Calculated properties

Task: estimate the r²SCANh result for Fr₂NaBiH₂F₄ (I4/mmm, #139).
Answer: calculated minimum direct energy gap 3.388 eV

Q: What does HSE06 hybrid DFT give for ZrO2 (Pca21)?
A: The calculated minimum direct energy gap is 5.615 eV.
As measured, ZrO2 (monoclinic, P21/c) has a smallest direct gap of 5.3 eV (electron energy loss spectroscopy).

Task: estimate the r2SCAN meta-GGA result for MgBeSn2P2As2 (P1).
Answer: calculated minimum direct energy gap 1.184 eV

Q: What does HSE06 hybrid DFT give for In₃AlPSb₃ (Amm2, #38) (on the lattice of In3AlAsSb3)?
A: The calculated minimum direct energy gap is 0.320 eV.

Q: What does r2SCAN meta-GGA give for MgCdHg₂Se₄ (P3m1, #156)?
A: The calculated minimum direct energy gap is 0.296 eV.

Q: What does DFT (PBEsol) give for ordered Ge₀.₂₅Si₀.₇₅C (P4̄m2, #115) (-3% uniaxial strain along [001])?
A: The calculated minimum direct energy gap is 1.232 eV.

Task: estimate the HISS result for La2S3 (Fddd).
Answer: calculated minimum direct energy gap 3.611 eV
Experiment gives La2S3 (γ, Th3P4-defect structure, I-43d) an optical gap of 2.8 eV.

Q: What does HSE06 hybrid DFT give for SrPb₅Te₆ (C2/m, #12) (at 4.5 GPa)?
A: The calculated minimum direct energy gap is 1.408 eV.

Task: estimate the HSE06 hybrid DFT result for MgLa₂TiO₆ (C2/m, #12) (-1.2% uniaxial strain along [001]).
Answer: calculated minimum direct energy gap 5.037 eV

Task: estimate the HSE06 hybrid DFT result for LiNbO3-type ZnSnO3 (R3c) (+2.25% uniaxial strain along [0001], other dimensions held).
Answer: calculated minimum direct energy gap 2.928 eV
Experiment gives unstrained ZnSnO3 (R3c) a band gap of 3.4 eV.

Q: What does DFT (PBEsol) give for ordered ZnS₀.₂₅Se₀.₇₅ (I4̄2m, #121) (+2% uniaxial strain along [001], other dimensions held)?
A: The calculated minimum direct energy gap is 1.317 eV.

Q: What does DD-RSH-CAM give for CsAuICl (Cm)?
A: The calculated minimum direct energy gap is 6.894 eV.